[rigid-ion Morse (force field)] MgZn3O4 (space group P3m1), +1% biaxial strain in the (0001) plane: energy relative to the unstrained cell = 1.167 meV/atom, mean in-plane stress, positive in tension = 1.548 GPa
[SevenNet-l3i5 (machine-learned potential)] SnPb₃STe₃ (space group P4/mmm, No. 123): formation energy = -0.39 eV/atom
[r²SCAN] SnZn₂SiO₆ (space group R3, No. 146): mean electron effective mass = 0.28 m_e
[HSE06] LaScO₃ (lanthanum scandium oxide) (space group P3m1, No. 156): computed smallest direct gap = 5.252 eV; vs measured: LaScO3 (Pnma): band gap = 6.0 eV (onset of optical conductivity)
[PBEsol] Y3Sc2InN6 (space group Pm), +3.6% shear strain between [100] and [010]: computed smallest direct gap = 0.445 eV
[HSE06@PBE] GaInP2 (space group P3m1): computed band gap = 1.50 eV; vs measured: GaInP2 (phase not stated): band gap = 1.83 eV (p-type layer in tandem cell)
[TPSS] Ta-Nb-Co compound TaNbCo₆ (space group P6̄m2, No. 187): density of states within about 0.2 eV of the Fermi level = 0.890 states/eV per atom
[LDA] MgCd₃ZnTe₅ (magnesium cadmium zinc telluride) (space group Cm, No. 8), biaxial ε∥ = +2%, (001) plane: mean electron effective mass = 0.07 m_e
[PBE+U] Ho-Os-Sn compound HoOs₂Sn₂ (space group I4/mmm, No. 139): computed band gap = 0.00 eV
[MEAM (force field)] Fe-Co-Mn compound Fe₃Co₂Mn (space group P4/mmm, No. 123): volume = 11.8 Å³/atom
[TPSS] Nb₂MoReS₈ (niobium molybdenum rhenium sulfide) (space group Pmm2, No. 25), +1.6% strain applied along the [100] axis: density of states within about 0.4 eV of the Fermi level = 0.240 states/eV per atom
[LDA] ZrTiSe₄ (zirconium titanium selenide) (space group P2/m, No. 10), biaxial ε∥ = +1%, (100) plane (remark: doubtful): density of states within about 0.2 eV of the Fermi level = 0.219 states/eV per atom